Calculated properties

OFR2 run on CrIr6V (space group P4/mmm, No. 123) finished: net magnetization = 0.19 μB per atom
HSE06 hybrid DFT run on P2Pd8Sb (space group C2/m, No. 12) (remark: doubtful: it includes the strain energy of another functional's geometry) finished: formation energy from the elements = -0.66 eV/atom
MS-B86bl run on AgAl4Ni (space group P3m1, No. 156) (remark: doubtful) finished: electronic density of states near the Fermi level (within about 0.2 eV) = 0.317 states/eV per atom
SevenNet-l3i5 (machine-learned potential) run on CoGe3Pd3Ti2 (space group Amm2, No. 38) finished: lowest ω_opt(Γ) (< 0 if imaginary) = 73.77 1/cm
GAM run on Sr4Te3 (space group R-3m) finished: C44 = 13.93 GPa, Poisson's ratio (Hill) = 0.253, polycrystalline longitudinal elastic wave velocity vl = 3.258 km/s, transverse elastic wave velocity in the polycrystal = 1.874 km/s, Debye temperature from elastic wave velocities = 176.4 K
DFT (PBEsol) run on Co8NiRh2 (space group C2/m, No. 12) finished: net magnetization = 1.38 μB per atom
DFT (PBEsol) run on cubic perovskite Cl3CsPb, -1% biaxial strain in the (001) plane finished: average volume per atom = 34.6 Å³/atom; vs experiment: unstrained Cl3CsPb (Pm-3m): volume 35.22 Å³/atom (diffraction)
MACE-MPA-0 (machine-learned potential) run on FePd6Ru (space group P4/mmm, No. 123) (remark: without LO-TO splitting) finished: highest optical phonon frequency at Γ = 200 1/cm
LDA+U run on CaCr2S4 (space group P2/m, No. 10), spins up-up-down finished: computed bandgap = 0.93 eV
DFT-LDA run on Ni4Si3Sr2 (space group I-4m2, No. 119) (remark: doubtful) finished: electronic density of states near the Fermi level (within about 0.2 eV) = 0.851 states/eV per atom
SG4 run on AuBiNiSbSr (space group P4/nmm, No. 129) finished: reflectivity at 589 nm = 45.69 %, extinction coefficient k at 589 nm = 2.489, optical constant n at 193 nm = 1.204, extinction coefficient k at 193 nm = 1.919
r2SCAN meta-GGA run on Cd2GeO4 (space group Pbam) finished: formation energy from the elements = -1.53 eV/atom
AM05 run on Hf3C2Sb (space group P63/mmc), -1.5% biaxial strain in the (0001) plane finished: electronic density of states near the Fermi level (within about 0.4 eV) = 0.312 states/eV per atom
DFT (PBEsol) run on Pt2Ag (space group I4/mmm) finished: electronic density of states near the Fermi level (within about 0.2 eV) = 1.171 states/eV per atom, ⟨vF⟩ = 3.380 10⁵ m/s, G_VRH = 60.24 GPa, Hill Young's modulus EH = 165.4 GPa, C11 = 368.7 GPa, C12 = 127.9 GPa
PET-OMat-S (machine-learned potential) run on AlNaTe2 (space group I-42d, No. 122) (remark: doubtful: it relaxed to a cell whose proportions differ from the given one's by over 8%) finished: lowest ω_opt(Γ) (< 0 if imaginary) = 36.33 1/cm
r2SCAN meta-GGA run on Al2CoGe2 (space group C2/m, No. 12) finished: ρ_calc = 5.552 g/cm3, mean NN distance = 2.412 Å, a-axis length = 8.666 Å, lattice constant b = 3.732 Å, unit-cell parameter c = 9.560 Å, conventional unit cell angle β = 92.54 °
WC run on CsSbTe2 (space group R3m, No. 160) (remark: doubtful: it includes the strain energy of another functional's geometry) finished: formation energy from the elements = -0.51 eV/atom
EAM (force field) run on Ag2Al9Cu4 (space group P-1, No. 2) finished: bulk modulus B0 = 110 GPa
GW (G₀W₀@PBEsol) run on BrFGa (space group P-1, No. 2) finished: computed smallest valence-to-conduction band gap at the same k-point = 4.455 eV
DFT-LDA run on Mn16SiGe (space group C2/m) (remark: doubtful: it includes the strain energy of another functional's geometry) finished: formation energy from the elements = -0.06 eV/atom
r2SCAN meta-GGA run on LiZr3O6 (space group Cm) finished: a-axis length = 15.20 Å, lattice constant b = 3.188 Å, unit-cell parameter c = 5.190 Å, ρ_calc = 4.974 g/cm3, mean NN distance = 2.025 Å, conventional unit cell angle β = 91.27 °
MACE-MPA-0 (machine-learned potential) run on Si6V2W (space group C222, No. 21), +2% uniaxial strain along [001], other dimensions held finished: E_strain = 7.394 meV/atom, applied uniaxial stress (σ > 0 for tension) = 8.881 GPa
r2SCAN meta-GGA run on Na5InF8 (space group R-3m) finished: a-axis length = 6.539 Å, unit-cell parameter c = 16.51 Å, ρ_calc = 3.110 g/cm3, mean NN distance = 2.130 Å
PBEsol+DMFT run on Co5Ni3Pt2 (space group P3m1, No. 156), at 20 GPa finished: long-time d-shell moment in the paramagnet (maximum over sites) = 1.119 μB, largest unscreened (instantaneous) d-shell local moment = 1.712 μB, quasiparticle mass enhancement 1/Z = 2.245
r2SCAN meta-GGA run on SiTa6W (space group Pm-3, No. 200) finished: computed bandgap = 0.00 eV
DFT-LDA run on Ge3SSe2Te3 (space group P3m1) finished: average volume per atom = 23.4 Å³/atom
DFT (PBEsol) run on Al2LuPd5 (space group I4/mmm, No. 139), on the lattice of NpPd5Al2 finished: mean NN distance = 2.651 Å, mean Lu-site bond distance (CN = 12) = 2.935 Å
r2SCAN meta-GGA run on rock-salt CaO (space group Fm-3m), +1.2% uniaxial strain along [110] finished: computed smallest valence-to-conduction band gap at the same k-point = 4.537 eV; vs experiment: unstrained CaO (NaCl structure, Fm-3m): smallest direct gap 6.88 eV (2 K, at X)
DFT (PBEsol) run on Ca2Ni11PdV2 (space group I4/mmm, No. 139) finished: average volume per atom = 12.4 Å³/atom
AM05 run on Zr2NiAu (space group Pmc21) finished: electronic density of states near the Fermi level (within about 0.2 eV) = 0.981 states/eV per atom
DFT (PBEsol) run on As2O7Si (space group P63/m, No. 176) finished: me* = 0.54 m_e
r2SCAN-L run on C10H6O6 (space group C2/c, No. 15), at 1 GPa finished: computed smallest valence-to-conduction band gap at the same k-point = 2.333 eV